We ran GGA-PBEsol on orthorhombic MoZr3N4 (space group Cmmm) (+1.5% strain along [010], no Poisson relaxation) and found that its N(E) within ~0.2 eV of E_F is 0.311 states/eV per atom, its strain energy per atom is 4.617 meV atom⁻¹ and its uniaxial stress σ (positive in tension) is 8.587 GPa.
When LiBi (space group P4/mmm) (at 2 GPa) is calculated with GGA-PBEsol, the average volume per atom is 22 Å3/atom.
We ran r²SCAN+rVV10 on monoclinic PdN6H12O4 (space group C2/m) (remark: doubtful: the cells may be in different spin or electronic states, so their differences needn't come from the stated change) and found that its E_f is -0.4 eV atom⁻¹.
We ran HSE06@PBE on Ba2ZrSnO6 (space group Fm-3m) (-1% biaxial strain in the (001) plane) and found that its theoretical VBM–CBM gap is 5.7 eV. When unstrained BaZr0.5Sn0.5O3 (alloy, Pm-3m) is measured, the band gap is 4.2 eV (UV-vis diffuse reflectance at room temperature).
When wurtzite AlAs (space group P63mc) (in the unit cell of GaAs) is calculated with PET-OMAD-S+D3(BJ) (machine-learned potential) (remark: without LO-TO splitting), the highest Γ-point phonon frequency is 371 cm^-1. Measurements on unstrained AlAs (zinc blende, F-43m) find a highest zone-centre phonon of 363 cm⁻¹ (Raman).
We ran GGA-PBE on a nanosheet of NbS2 and found that its N(E) within ~0.4 eV of E_F is 0.518 states/eV per atom and its highest Gamma-point phonon wavenumber of the calculated cell is 392.2 cm^-1.
When BaPbTi2O6 (space group Pm) is calculated with GGA-PBEsol, the theoretical VBM–CBM gap is 1.9 eV.
We ran MACE-MPA-0+D3(BJ) (machine-learned potential) on tetragonal SrHfO3 (space group I4/mcm) (-2.25% biaxial strain in the (001) plane) and found that its strain energy per atom is 13.58 meV atom⁻¹ and its mean in-plane stress σ_∥ (positive = tensile) is -7.352 GPa.